GaAl2N3 (space group P4/nmm) (biaxial ε_∥ = +1.2%, (110) plane) was studied in HSE06, where its computed bandgap energy equals 3.47 eV. Experimentally, GaAl2N3 (alloy, P63mc) has a band gap of 4.87 eV (film, optical transmittance and reflectance). CdSb2 (space group I4_122) (biaxial ε_∥ = -1.5%, (110) plane) was studied in PBEsol, where its computed bandgap energy equals 0.00 eV. CaTe (space group P6_3/mmc) was studied in HSE06, where its computed bandgap energy equals 2.48 eV. In experiments on CaTe (Fm-3m), the optical gap is 4.1 eV. Within GW (G0W0 from HSE06), Na2PbCdCl6 (space group R3) (+0.5% uniaxial strain parallel to [1-100]) is found to have a computed bandgap energy of 5.88 eV. Within PBE0-1/3, Ta2S5 (space group C2/c) is found to have a computed bandgap energy of 1.97 eV. Within PBEsol, Ca4Sn2SeO7 (space group Pm) is found to have a computed bandgap energy of 0.34 eV. Within HSE06, NbWNiAl3 (space group R3m) is found to have a computed bandgap energy of 0.00 eV. LaNiAs (space group I4_1md) was studied in HSE06, where its computed bandgap energy equals 0.00 eV.